Q: What does BKS (force field) give for orthorhombic tridymite (SiO2) [C2221] (-1% biaxial strain in the (001) plane)?
A: The min. optical phonon freq. at Γ (imag. as negative) is 42.20 cm^-1.

Q: What does HSE06@PBE give for hexagonal AlBN₂ [P6̄m2]?
A: The calculated band gap E_g is 3.8 eV.

Task: estimate the r²SCAN+rVV10 result for trigonal SnReTe₄ [P3m1].
Answer: V/N 29 Å³/atom

In experiments on YAsO4 (I41/amd), the volume is 12.40 Å³/atom (diffraction).
Task: estimate the GGA-PBEsol result for scheelite-type YAsO₄ [I4₁/a].
Answer: V/N 12 Å³/atom

Task: estimate the LDA result for orthorhombic Pb₂AlNbO₆ [Pmm2] (+0.75% biaxial strain in the (001) plane) (remark: doubtful).
Answer: electron effective mass m* 0.59 m_e

Q: What does SevenNet-l3i5 (machine-learned potential) give for AuCu9Sn2 [P3m1]?
A: The V/N is 15 Å³/atom.

Q: What does GGA-PBE give for L12 Fe₃Ga (spins alternating (111) planes)?
A: The magnetic moment is 0.0 μ_B/atom.

In experiments on unstrained TiMn2 (P63/mmc), the volume is 13.38 Å³/atom (diffraction).
Q: What does PET-OMat-S (machine-learned potential) give for C14 TiMn₂ (-1% biaxial strain in the (0001) plane)?
A: The V/N is 12 Å³/atom.

Task: estimate the GGA-PBEsol result for rhombohedral ZrTa₄W₃C₈ [R3m] (-2.4% biaxial strain in the (0001) plane).
Answer: calculated band gap E_g 0.0 eV

Task: estimate the rSCAN result for hexagonal LaZn₅ [P6/mmm].
Answer: density of electronic states g(E) within roughly 0.2 eV on either side of the Fermi level 0.358 states/eV per atom

Task: estimate the r²SCAN+SOC result for W5Mo2C7 [Cm] (+3.6% uniaxial strain along [001]).
Answer: density of electronic states g(E) within roughly 0.4 eV on either side of the Fermi level 0.163 states/eV per atom

Q: What does r²SCAN+rVV10 give for a 2D slab of ScTeCl?
A: The VBM depth below vacuum is 7.3 eV.

Task: estimate the HSE result for tetragonal AuI [P4₂/ncm].
Answer: calculated smallest valence-to-conduction band gap at the same k-point 2.311 eV

Task: estimate the r²SCAN+rVV10 result for orthorhombic ordered Hf₀.₂Ti₀.₈N [Immm] (at 4 GPa).
Answer: density of electronic states g(E) within roughly 0.2 eV on either side of the Fermi level 0.397 states/eV per atom

Task: estimate the r²SCAN+rVV10 result for orthorhombic ordered Mo₀.₇₅W₀.₂₅Te₂ [Imm2] (-2% biaxial strain in the (010) plane) (remark: doubtful).
Answer: electron effective mass m* 0.45 m_e

Task: estimate the SevenNet-l3i5 (machine-learned potential) result for KMgH3 [Pm-3m] (-0.75% biaxial strain in the (001) plane).
Answer: strain energy 0.324 meV atom⁻¹ and mean in-plane stress (negative in compression) -0.539 GPa